Compound & Space group & Method & Volume [Å³ per atom] & expt. \\
\hline
Sc-Mn compound ScMn₂ & Cmcm, #63 & DFT (r2SCAN) & 16.7 & - \\
Mg₃Se₂S & P-3m1, #164 & DFT (r2SCAN) & 19.5 & - \\
SrCuZnF₇ (strontium copper zinc fluoride) & P2₁/c, #14 & r2SCAN+U & 12.0 & - \\
Hf₂Zr₂C₃O & C2/m, #12 & DFT (r2SCAN) & 12.6 & - \\
Li-Pt-In compound Li₂PtIn & F-43m, #216 & r2SCAN+rVV10 & 15.7 & - \\
PbZrO₄ (lead zirconium oxide) & I4₁/a, #88 & DFT (r2SCAN) & 12.2 & - \\
Bi₃Se₄ (bismuth selenide) & R-3m, #166 & r2SCAN+D4 & 29.4 & volume = 29.67 Å³/atom (diffraction) \\
Tl₂Ag₂GeTe₄ & P2/c, #13 & r2SCAN+rVV10 & 29.7 & - \\
V₆C₂N & P-31m, #162 & DFT (r2SCAN) & 10.6 & - \\
Bi₂Pt₂O₇ pyrochlore & - & r2SCANh & 12.7 & volume = 12.68 Å³/atom (diffraction) \\
La₂TmSi₂ (lanthanum thulium silicide) & P4/mbm, #127 & r2SCAN+rVV10 & 26.2 & - \\
Ag₂FeSnSe₄ (silver iron tin selenide) & I-42m, #121 & DFT (r2SCAN) & 26.3 & - \\